Calculated properties

According to PBEsol+DMFT at 600 K with a fixed double counting, paramagnetic, TiRhBi3 (space group Cmmm) (double counting: fixed, kelvin: 600) has an energy gap from paramagnetic DMFT of 0.0 eV, a mass enhancement m*/m from DFT+DMFT of 1.20, a DMFT Sommerfeld coefficient Cel/T per formula unit of 10.9 mJ/(mol K²), a largest long-lived local moment along one axis in paramagnetic DMFT of 0.40 Bohr magnetons and a maximum DMFT instantaneous local moment √⟨m_z²⟩ of 1.64 Bohr magnetons.

According to r2SCAN+rVV10, RuVO5 (space group P21/c) has a cell volume per atom of 10.3 A^3/atom.

At the r2SCAN+U level, Cd3Ni2SnO7 (space group R-3m) shows a calculated bandgap energy of 0.81 eV.

According to r²SCAN, Sc2TiPt3 (space group Immm) has a cell volume per atom of 17.6 A^3/atom.

According to r²SCAN, In2WN4 (space group I-4) has a formation energy per atom of -0.09 eV atom⁻¹.

At the r²SCAN level, Fe2PdPt (space group P4/mmm) shows a magnetic moment per atom of 1.76 μB per atom.

According to r2SCAN+D4, S (space group C2/c) has a cell volume per atom of 25.9 A^3/atom. In the lab, S (Fddd) shows a volume of 25.76 Å³/atom (298 K, diffraction).

According to r2SCAN+rVV10, Rh2GeS5 (space group P-1) has a cell volume per atom of 18.0 A^3/atom.

At the r2SCAN+rVV10 level, NbSiO4 (space group C2) shows a formation energy per atom of -2.91 eV atom⁻¹.

According to r2SCAN+rVV10, AlSiO2(BO3) (space group Pca21) has a calculated density of 2.91 g/cm^3 and a cohesion energy of 6.61 eV atom⁻¹.

At the r²SCAN level, Zr4RhSi4 (space group C2/m) shows a formation energy per atom of -1.04 eV atom⁻¹.

At the r²SCAN level, the (01-12) surface of Mn6TeO12 (space group R-3) shows a surface energy γ of 0.90 J m⁻².